1. W₂MoC₂Si [No. 38]: DFT (r2SCAN) unit-cell parameter a 2.820 angstrom, cell length b 2.944 angstrom, cell length c 17.58 angstrom, crystal density 11.74 g cm⁻³, mean nearest-neighbour distance 2.249 angstrom
2. SiO₂ [No. 33]: DFT (r2SCAN) calculated bandgap energy 6.43 eV; vs observed: SiO2 (amorphous, fused silica): band gap = 9.0 eV (298 K)
3. La₂RhPd [No. 123]: DFT (r2SCAN) (remark: doubtful) mean magnitude of the group velocity on the Fermi surface 5.201 10⁵ m/s
4. Ta₂W₃IrAl₂ [No. 99]: MACE-MPA-0 (machine-learned potential) lowest optical-branch frequency at the BZ center (negative for an imaginary mode) 57.03 1/cm
5. Ni₂AlSi₂ [No. 164]: OFR2 cell volume per atom 12.5 Å³/atom
6. Hf₃NbC₂N₂ [No. 123]: DFT (r2SCAN) D(E) averaged from about 0.2 eV below to about 0.2 eV above E_F 0.284 states/eV per atom
7. Ta3B4 [Immm]: DFT (r2SCAN) cell volume per atom 10.3 Å³/atom; vs observed: volume = 10.30 Å³/atom (diffraction)
8. ordered Mg₀.₅Zn₀.₅S [No. 115], -1% biaxial strain in the (001) plane: DD-r2SCANH calculated direct band gap 4.530 eV
9. HfO₂ [No. 137], +3% uniaxial strain along [001]: DFT (LDA) cell volume per atom 10.8 Å³/atom; vs observed: unstrained HfO2 (P21/c): volume = 11.53 Å³/atom (diffraction)
10. TaNi2Al [Fm-3m]: AM05 cell volume per atom 12.9 Å³/atom
11. HfZr₄Zn₃ [No. 123]: DFT (r2SCAN) (remark: doubtful: it relaxed to a cell whose proportions differ from the given one's by over 8%) cell volume per atom 19.6 Å³/atom
12. ordered Mg₀.₇₅Hg₀.₂₅O [No. 156]: DFT (r2SCAN) calculated bandgap energy 0.54 eV
13. ordered MgGe₀.₅Si₀.₅As₂ [No. 121]: DFT (r2SCAN) lowest optical-branch frequency at the BZ center (negative for an imaginary mode) 77.97 1/cm
14. La₃PS₂ [No. 71], on the lattice of Y3PS2: hybrid DFT (HSE06) (remark: without LO-TO splitting) highest phonon wavenumber at q = 0 (without LO–TO splitting) 351 1/cm
15. Be₃Zn₂S₅ [No. 160]: DFT (r2SCAN) formation energy -1.09 eV per atom
16. Na2ScInI6 [R3]: hybrid DFT (HSE06) calculated bandgap energy 2.67 eV
17. GaAlS2Se [Cm], -0.5% biaxial strain in the (100) plane: DFT (LDA) cell volume per atom 21.4 Å³/atom
18. CuInW2O8 [C2/c]: hybrid DFT (HSE06) cell volume per atom 11.8 Å³/atom; vs observed: volume = 11.68 Å³/atom (diffraction)
19. ZnWO₄ [No. 13], -1.2% uniaxial strain along [001]: evGW0@r2SCAN calculated bandgap energy 4.90 eV
20. Ba₂CdH₆ [No. 225]: DFT (PBEsol) static dielectric constant κ 20.3
21. Cs₂ThBr₅I [No. 107], +0.8% uniaxial strain along [100]: DFT (PBEsol) (remark: without LO-TO splitting) highest phonon wavenumber at q = 0 (without LO–TO splitting) 189 1/cm
22. Nb₅Cr [No. 65]: LDA (VWN) D(E) averaged from about 0.4 eV below to about 0.4 eV above E_F 1.257 states/eV per atom
23. hcp Fe [No. 194], +0.75% biaxial strain in the (11-20) plane: EAM (force field) cell volume per atom 12.3 Å³/atom; vs observed: unstrained Fe (Im-3m): volume = 11.64 Å³/atom (10 K, diffraction)
24. CdI2-type SiS₂: SevenNet-0+D3(BJ) (machine-learned potential) (remark: without LO-TO splitting) highest phonon wavenumber at q = 0 (without LO–TO splitting) 537 1/cm; vs observed: SiS2 (bulk chain structure of edge-sharing tetrahedra, Ibam): highest zone-centre phonon = 630 cm⁻¹ (Raman)
25. YPt₂Zn₃ [No. 44]: hybrid DFT (HSE06) calculated bandgap energy 0.00 eV
26. ordered Cd₀.₄Zn₀.₆O [No. 119]: DFT (PBEsol) cell volume per atom 13.3 Å³/atom
27. AlHBr [No. 12], on the lattice of InHBr: DFT (r2SCAN) (remark: doubtful: it relaxed to a cell whose proportions differ from the given one's by over 8%) lowest optical-branch frequency at the BZ center (negative for an imaginary mode) -42.71 1/cm, mean clamped-ion dielectric constant 3.716, static refractive index n(0) averaged over directions 1.928
28. CaB2SiO6 [R-3]: DFT (r2SCAN) cell volume per atom 9.5 Å³/atom
29. Sr2PbO4-type Cd₂SnO₄, +1.5% uniaxial strain along [001]: DFT (PBEsol) cell volume per atom 12.7 Å³/atom; vs observed: unstrained Cd2SnO4 (Pbam): volume = 12.51 Å³/atom (diffraction)
30. LiCaCoH₆ [No. 216], -1% biaxial strain in the (110) plane: DFT (r2SCAN) lowest optical-branch frequency at the BZ center (negative for an imaginary mode) 168.1 1/cm, mean clamped-ion dielectric constant 3.994, static refractive index n(0) averaged over directions 1.998
31. Cs2NaLuF6 [Fm-3m]: HISS+SOC calculated bandgap energy 9.76 eV
32. BeInAlTeSe₃ [No. 1]: DFT (r2SCAN) (remark: doubtful) directionally averaged hole effective mass (harmonic mean) 0.450 mₑ